Formula, Space group, Functional, Result, measured
ZrPtAl, #194, EAM (force field), C44 20.26 GPa; Voigt-Reuss-Hill Poisson ratio ν_VRH 0.388; vL (polycrystal) 4.271 km s⁻¹; shear sound speed (polycrystalline) 1.825 km s⁻¹; Debye temperature from elastic constants 230.8 K, -
RuPdAs, #216, GGA-PBEsol, C44 60.01 GPa; Voigt-Reuss-Hill Poisson ratio ν_VRH 0.332; vL (polycrystal) 5.491 km s⁻¹; shear sound speed (polycrystalline) 2.752 km s⁻¹; Debye temperature from elastic constants 368.3 K, -
Sc2LiGa3, P3m1, PET-MAD-S 1.6 (machine-learned potential), C44 59.02 GPa; Voigt-Reuss-Hill Poisson ratio ν_VRH 0.195; vL (polycrystal) 5.364 km s⁻¹; shear sound speed (polycrystalline) 3.302 km s⁻¹; Debye temperature from elastic constants 415.5 K, -
LaYCu2O2Te2, #99, MACE-MPA-0 (machine-learned potential), C44 17.61 GPa; Voigt-Reuss-Hill Poisson ratio ν_VRH 0.338, -
Cs2CdH4, I4/mmm, PET-MAD-S 1.6+D3(BJ) (machine-learned potential), C44 6.26 GPa; Voigt-Reuss-Hill Poisson ratio ν_VRH 0.259; vL (polycrystal) 2.750 km s⁻¹; shear sound speed (polycrystalline) 1.569 km s⁻¹; Debye temperature from elastic constants 192.8 K, -
zircon-type LuPO4, #141, GGA-PBEsol, C44 81.56 GPa; Voigt-Reuss-Hill Poisson ratio ν_VRH 0.301; vL (polycrystal) 6.231 km s⁻¹; shear sound speed (polycrystalline) 3.326 km s⁻¹; Debye temperature from elastic constants 490.7 K, "C44 84.6 GPa (Brillouin scattering), Poisson's ratio 0.31 (Hill average of elastic constants measured by Brillouin scattering), longitudinal speed of sound 6.4 km/s (as a Hill average, from the elastic constants), transverse speed of sound 3.35 km/s (as a Hill average, from the elastic constants), Debye temperature 495.1 K (single crystal, from elastic constants)"
YScAlN3, P3m1, PET-OMAD-S (machine-learned potential), C44 116.0 GPa; Voigt-Reuss-Hill Poisson ratio ν_VRH 0.250; vL (polycrystal) 8.393 km s⁻¹; shear sound speed (polycrystalline) 4.844 km s⁻¹; Debye temperature from elastic constants 715.5 K, -
ZrTa2Al4, #139, HSE06 hybrid DFT, C44 97.51 GPa; Voigt-Reuss-Hill Poisson ratio ν_VRH 0.216; vL (polycrystal) 6.066 km s⁻¹; shear sound speed (polycrystalline) 3.652 km s⁻¹; Debye temperature from elastic constants 464.1 K, -